Simulation summary

orthorhombic Nb2SbO7F [Cmmm], -3% biaxial strain in the (001) plane / HSE / a: 6.230 angstrom / lattice constant b: 10.38 angstrom / lattice parameter c: 3.819 angstrom / D_calc: 5.900 g/cc / mean nearest-neighbour distance: 1.930 angstrom / minimum first-shell distance around F: 2.027 angstrom
zinc-blende molybdenum mononitride / r²SCAN / average DOS within approximately ±0.2 eV of the Fermi level: 1.049 states/eV per atom / average Fermi velocity: 3.817 10⁵ m/s / structural energy difference relative to the P63/mmc form: 370.3 meV atom⁻¹
rutile-type zirconium oxide [P42/mnm] / B3LYP / computed direct gap Eg,dir: 5.491 eV; vs expt.: ZrO2 (monoclinic, P21/c): smallest direct gap = 5.3 eV (electron energy loss spectroscopy)
monoclinic FePd2Ni [P2/m], at 4 GPa / vdW-DF-C09 / average DOS within approximately ±0.2 eV of the Fermi level: 0.977 states/eV per atom / average Fermi velocity: 2.994 10⁵ m/s / DOS spin polarization near EF: -70.23 % / largest on-site spin moment: 2.961 μ_B
orthorhombic HfRhPb [Pnma] / PET-OMAD-S (machine-learned potential) / bulk modulus K: 103 GPa
Sr2CoTaO6 [Fm-3m] / WC (remark: doubtful: it includes the strain energy of another functional's geometry) / ΔEf: -2.7 eV/atom
tetragonal BaSr3S4 [P4/mmm] / AM05 / bulk modulus K: 50 GPa
tetragonal Ta2Ni2AlIn [P-4m2] / GGA-PBEsol / second-order elastic constant C44: 77.85 GPa / Voigt-Reuss-Hill Poisson ratio ν_VRH: 0.281 / vL (polycrystal): 5.182 km s⁻¹ / isotropic aggregate VS: 2.859 km s⁻¹ / θD from the mean sound velocity: 373.3 K